Calculated properties

Crystal & Space group & System & experiment & Theory & Remark & Result \\
\hline
orthorhombic TaAg$_3$Se$_2$Te$_2$ & Cmm2 & - & - & DFT-PBEsol & - & n$_{avg}$ (long-wavelength limit, mean over directions) 2.576 \\
hexagonal SnLaAg & P6$_3$/mmc & - & - & DFT-r2SCAN & - & ΔH$_f$ -0.71 eV atom⁻¹ \\
monoclinic Ir$_2$SbAsSe$_2$ & P2$_1$ & - & - & DFT-HSE06 & - & theoretical E$_g$ (direct) 2.130 eV \\
Al3B2As5 & Imm2 & - & - & DFT-HSE06 & - & lowest optical phonon frequency at Γ (imaginary shown as negative) 81.55 cm^-1 \\
trigonal NbTaSrBa$_3$O$_9$ & P3m1 & - & - & r2SCAN+D3(BJ)-ATM & - & average volume per atom 15.5 Å^3/atom \\
hexagonal SnHgSr & P6$_3$mc & - & - & r2SCAN+rVV10+SOC & - & ΔH$_f$ -0.71 eV atom⁻¹ \\
tellurobismuthite (bismuth telluride) & - & +3% [11$\bar{2}$0] uniaxial strain & unstrained Bi2Te3 (R-3m): volume 33.95 Å³/atom (diffraction) & SCAN+rVV10 & - & average volume per atom 34.5 Å^3/atom \\
Ag4SiGeO6 & Cm & - & - & SCAN+rVV10 & doubtful: it includes the strain energy of another functional's geometry & ΔH$_f$ -1.21 eV atom⁻¹ \\
monoclinic CoC$_2$N$_2$S$_2$ & C2/m & - & ordered moment 3.02 μB (for Co, 1.5 K, neutron powder diffraction) & MVS & - & max. atomic spin moment m$_s$ 2.598 Bohr magnetons \\
tetragonal NiZr$_2$Hf & P4/mmm & same cell size and shape as HfZr$_2$Pd & - & DFT-HSE06 & - & density of states N(E) averaged over approximately E$_F$ ± 0.2 eV 0.889 states/eV per atom; average v$_F$ 3.044 10⁵ m/s \\
Ca4AsSe2Cl & I4/mmm & - & - & DFT-r2SCAN & - & ΔH$_f$ -2.13 eV atom⁻¹ \\
trigonal VNb$_5$CN$_5$ & P3m1 & - & - & DFT-r2SCAN & - & ΔH$_f$ -1.13 eV atom⁻¹ \\
Ti2NP & R3m & - & - & HSE12 & - & average volume per atom 11.8 Å^3/atom \\
tetragonal ordered AlP$_{0.8}$As$_{0.2}$ & I$\bar{4}$m2 & - & - & GFN1-xTB (tight binding) & - & lowest optical phonon frequency at Γ (imaginary shown as negative) 70.40 cm^-1 \\
Mg2AlGa3O8 & R-3m & +3% shear strain between [11-20] and [1-100] & - & DFT-PBEsol & - & energy difference ΔE with respect to the unstrained lattice 2.690 meV per atom; shear stress component 2.813 GPa \\
cubic zinc hexafluorotitanate (ZnTiF$_6$) & Fm$\bar{3}$m & biaxially strained by +3% in the (001) plane & - & DFT-PBEsol & - & lowest optical phonon frequency at Γ (imaginary shown as negative) 45.81 cm^-1; average high-frequency dielectric constant 2.479; n$_{avg}$ (long-wavelength limit, mean over directions) 1.575; birefringence (n$_e$ − n$_o$) -0.007 \\
cubic Sc$_3$SiC & Pm$\bar{3}$m & - & - & DFT-r2SCAN & - & ΔH$_f$ -0.83 eV atom⁻¹ \\
hexagonal InZnMg & P$\bar{6}$2m & - & - & PET-OMAD-S (machine-learned potential) & - & average volume per atom 19.7 Å^3/atom \\
Mg2CdZnO4 & P-4m2 & -1% uniaxial strain along [001] & - & DFT-PBEsol & - & average volume per atom 12.8 Å^3/atom \\
tetragonal ZrHfN$_2$O & I4mm & at 12 gigapascals & - & DFT-PBEsol & - & lowest optical phonon frequency at Γ (imaginary shown as negative) 100.6 cm^-1 \\
tetragonal Zn$_4$SnSe$_5$ & I$\bar{4}$ & - & - & DFT-PBEsol & - & average volume per atom 24.7 Å^3/atom \\
rhombohedral In$_2$NP & R3m & - & - & DFT-HSE06 & - & density of states N(E) averaged over approximately E$_F$ ± 0.2 eV 0.069 states/eV per atom \\
orthorhombic ordered Cd$_{0.4}$Zn$_{0.6}$S$_{0.4}$Se$_{0.6}$ & Imm2 & biaxially strained by +1.5% in the (001) plane & - & CHGNet 0.3.0+D3(BJ) (machine-learned potential) & - & average volume per atom 23.6 Å^3/atom \\
monoclinic AlSiTe$_3$ & C2/m & - & - & rVV10 & doubtful & orientationally averaged effective hole mass (harmonic average) 0.385 m_e \\
tetragonal RuTi$_2$ & P4/mmm & - & - & optB88-vdW & doubtful: it includes the strain energy of another functional's geometry & ΔH$_f$ -0.52 eV atom⁻¹ \\
tetragonal ordered PbS$_{0.25}$Se$_{0.5}$Te$_{0.25}$ & P4/mmm & - & - & DFT-HSE06 & - & theoretical E$_g$ (direct) 0.565 eV \\
Ir2RhAl3 & Cmmm & -1% biaxial strain in the (001) plane & - & DFT-HSE06 & - & energy difference ΔE with respect to the unstrained lattice 3.790 meV per atom; mean biaxial stress (tension positive) -4.588 GPa \\
tetragonal tristrontium aluminate (Sr$_3$Al$_2$O$_6$) & I4/mmm & - & Sr3Al2O6 (Pa-3): band gap 6.3 eV & GW (G₀W₀@r2SCAN) & - & theoretical E$_g$ (direct) 4.133 eV \\
rhombohedral ordered AlTe$_{0.25}$Se$_{0.25}$S$_{0.5}$ & R3m & - & - & PBEsol+D3(BJ) & - & theoretical E$_g$ (direct) 1.207 eV \\
trigonal Ni$_2$LaMgP$_2$ & P$\bar{3}$m1 & - & - & DFT-HSE06 & - & lowest optical phonon frequency at Γ (imaginary shown as negative) 117.5 cm^-1 \\
orthorhombic Pt$_2$Ta & Immm & at 6 gigapascals & - & MACE-MPA-0 (machine-learned potential) & without LO-TO splitting & ω$_{max}$(Γ) 169 cm^-1 \\
monoclinic Mg$_3$CaSe$_4$ & Cm & -1.2% [010] uniaxial strain & - & vdW-DF-cx & - & average volume per atom 28.7 Å^3/atom \\